Calculated properties

Ag2InGaTe4 in I-4 / DFT-r2SCAN / electronic contribution to the dielectric constant from r2SCAN: 9.82
MgHf4N5 in C2/m, (31-2) surface / DFT-r2SCAN / specific surface energy: 1.6 J m⁻²
GaCrO3 in C2/c / DFT-r2SCAN / site magnetic moment (max.): 2.42 μ_B / μ_0M: 0.00 T / energy change from FM to the most stable non-FM ordering: -11 meV per magnetic atom
tetragonal LaAsO4 in I4_1/amd / DFT-r2SCAN / shear modulus: 37 GPa / Young modulus: 100 GPa
hexagonal MoBr3 in P6_3/mcm / r2SCAN+U+rVV10 / average volume per atom: 30 Å³/atom; vs lab value: MoBr3 (Pmmn): volume 28.53 Å³/atom (diffraction)
tetragonal AgAl3As2Se2 in P-4m2 / DFT-HSE06 / maximum directional lattice thermal conductivity κ_lat at T = 300 K (BTE with HSE06 force constants): 4.14 W m-1 K-1
tetragonal Ra2MnZn2As2O2 in I4/mmm / DFT-r2SCAN / ρ: 7.37 g/cm³ / energy relative to the most stable decomposition products: 10 meV per atom / cohesive energy per atom: 3.73 eV per atom / electronic DOS g(E_F): 0.05 per eV per atom
tetragonal Mg2ZrIn4 in I4/mmm / DFT-r2SCAN / ρ: 5.90 g/cm³ / energy relative to the most stable decomposition products: -5 meV per atom / cohesive energy per atom: 2.94 eV per atom / electronic DOS g(E_F): 0.26 per eV per atom
tetragonal Cs3Ta(O2)4 in I-42m / Boltzmann equation in r2SCAN / off-diagonal share of the lattice thermal conductivity at 300 K from r2SCAN Boltzmann transport: 30.00 % / maximum-to-minimum directional phonon thermal conductivity ratio at 300 K from the r²SCAN functional: 1.05 / lattice thermal conductivity along the least conductive direction at 300 K (r2SCAN): 0.71 W m-1 K-1 / mean relative phonon linewidth at 300 K (r2SCAN): 7.0 % / lattice thermal conductivity (κ_xx + κ_yy + κ_zz)/3 at 300 K (r2SCAN, BTE): 0.72 W m-1 K-1
Hf3Sn in I4/mmm / DFT-r2SCAN / signed spin polarisation of the current (majority +, minority −): 0.00 % / ω_p,min over all directions: 3.48 eV / largest principal plasma frequency: 4.14 eV / resistivity × mean free path (ρλ): 16.4 10⁻¹⁶ Ω m² / product of bulk resistivity and mean free path along the most favourable axis: 15.6 10⁻¹⁶ Ω m² / ρλ figure of merit along the least favorable axis: 18.3 10⁻¹⁶ Ω m²
SnV6O12 in R-3 / r2SCAN+U / ΔH_f: -2.4 eV per atom
cubic Mn2GeO4 in Fd-3m / r2SCAN+U / site magnetic moment (max.): 4.22 μ_B / μ_0M: 0.00 T / energy change from FM to the most stable non-FM ordering: -56 meV per magnetic atom